GeSi5C6 [P-4m2], fixed SnSi5C6 cell | DFT (r2SCAN) | C33 355.5 GPa | C44 225.1 GPa | ν_VRH 0.114 | longitudinal wave velocity of the polycrystalline aggregate 10.90 km s⁻¹ | polycrystalline transverse sound velocity 7.198 km s⁻¹ | Debye temperature from elastic wave velocities 1049 K
V2MoFe [Fm-3m] | hybrid DFT (HSE06) (remark: doubtful) | average band velocity magnitude at EF 3.591 10⁵ m/s
Ti2MoS2Se4 [P3m1] | rVV10 (remark: without LO-TO splitting) | highest Γ-point phonon frequency 400 cm⁻¹
epsilon1-copper germanide | MS-PBEl | calculated energy band gap 0.0 eV
K2TaCl6 (potassium hexachlorotantalate(IV)) [Fm-3m], (110)-plane biaxial strain: -1% | DFT (r2SCAN) | volume per atom 26 Å^3/atom; vs experiment: unstrained K2TaCl6 (Fm-3m): volume 27.72 Å³/atom (293 K, diffraction)
Sb5Se4 [I4/m] | DFT (PBEsol) | DOS within ~0.2 eV of EF 0.365 states/eV per atom
SnPt2Y [P63/mmc] | hybrid DFT (HSE06) | DOS within ~0.2 eV of EF 0.324 states/eV per atom
In2Au3Pd3 [Pmmm], -0.5% uniaxial strain parallel to [001] | MACE-MPA-0 (machine-learned potential) | volume per atom 18 Å^3/atom
Ni5Pd5Co2 [C2/m] | SevenNet-0 (machine-learned potential) | formation energy from the elements 0.1 eV per atom
CuMo6Ti5 [Immm] | r2SCAN+rVV10 | formation energy from the elements 0.1 eV per atom
Ba9Te2SeC9 [P-62m] | SCAN+rVV10 | calculated energy band gap 0.9 eV
NiAs-type titanium monotelluride [P63/mmc] | DFT (PBEsol) | volume per atom 20 Å^3/atom; vs experiment: volume 20.34 Å³/atom (diffraction)
Ga4CdO7 [C2/c] | MACE-MPA-0 (machine-learned potential) | incompressibility 100 GPa
Zn5FeY [P4/mmm] | MACE-MPA-0 (machine-learned potential) (remark: not the ground state) | Hill shear modulus 30.75 GPa | Young's modulus (Voigt–Reuss–Hill average) 79.94 GPa | highest Gamma-point phonon wavenumber of the calculated cell 219.4 cm⁻¹ | ν_VRH 0.300 | longitudinal wave velocity of the polycrystalline aggregate 4.173 km s⁻¹ | polycrystalline transverse sound velocity 2.232 km s⁻¹
Co3Se2 [Cmcm] | PET-OMat-S (machine-learned potential) (remark: without LO-TO splitting) | highest Γ-point phonon frequency 275 cm⁻¹
Ni2Pt2Co3Ru3 [P4mm] | MACE-MPA-0 (machine-learned potential) | Hill shear modulus 113.1 GPa | Young's modulus (Voigt–Reuss–Hill average) 293.0 GPa | C11 423.3 GPa | C12 125.7 GPa | C13 185.4 GPa | C33 309.6 GPa
Pd4CrTi [C2/m] | DFT (PBEsol) (remark: not the ground state) | longitudinal wave velocity of the polycrystalline aggregate 5.175 km s⁻¹ | polycrystalline transverse sound velocity 2.619 km s⁻¹ | Debye temperature from elastic wave velocities 360.0 K
NiCuYGe2 [I-4m2] | DFT (LDA) | DOS within ~0.2 eV of EF 0.387 states/eV per atom
C6H8F4Hg2N2 [P-1] | r2SCAN+D3(BJ) | Hill shear modulus 8.77 GPa | Young's modulus (Voigt–Reuss–Hill average) 23.82 GPa | ν_VRH 0.359
PbCuLa [P63mc], (10-10)-plane biaxial strain: +1.5% | vdW-DF-cx | DOS within ~0.2 eV of EF 0.238 states/eV per atom
PbZr2La [Cmcm], fixed LaZr2Sn cell | DFT (r2SCAN) | DOS within ~0.2 eV of EF 0.867 states/eV per atom | Hill shear modulus 30.80 GPa | Young's modulus (Voigt–Reuss–Hill average) 80.69 GPa | ν_VRH 0.310 | longitudinal wave velocity of the polycrystalline aggregate 3.784 km s⁻¹ | polycrystalline transverse sound velocity 1.987 km s⁻¹
Ni2Pt3Fe2 [Cm] | DFT (PBEsol) | total magnetic moment per atom 1.1 μB/atom
Fe6ScGe4 [R-3m], parallel spin alignment | DFT (LDA) | total magnetic moment per atom 0.8 μB/atom
Al5CuRh4 [P4/mmm], (001)-plane biaxial strain: -1.2% | DFT (PBEsol) (remark: doubtful) | DOS within ~0.2 eV of EF 0.229 states/eV per atom
LiCaBN2 [I-4m2] | AM05+U (remark: without LO-TO splitting) | highest Γ-point phonon frequency 1675 cm⁻¹
Al2SeSCl2 [Pm], +1.2% uniaxial strain along [010] | DFT (LDA) | CBM effective mass 0.38 m₀
HgPbBaO2Cl2 [Cm] | MACE-MPA-0+D3(BJ) (machine-learned potential) | incompressibility 36 GPa
MoV3Ti2 [R-3m] | DFT (r2SCAN) | C33 283.9 GPa | C44 40.51 GPa | ν_VRH 0.379 | longitudinal wave velocity of the polycrystalline aggregate 6.078 km s⁻¹ | polycrystalline transverse sound velocity 2.688 km s⁻¹ | Debye temperature from elastic wave velocities 364.3 K
Na3TaO4 (sodium orthotantalate) [I-42m] | DFT (r2SCAN) | calculated energy band gap 4.4 eV
Mo3S4Se2 [Cm], +3% biaxial strain parallel to (001), zero out-of-plane strain | OFR2 | hole eff. mass (directional harmonic avg.) 0.855 m₀
Sr2SiO4 (strontium orthosilicate) [I4/mmm] | DFT (r2SCAN) | lowest zone-center optical phonon frequency (negative if imaginary) 149.8 cm⁻¹
TiAl2BaO6 [R-3] | SevenNet-l3i5+D3(BJ) (machine-learned potential) | volume per atom 14 Å^3/atom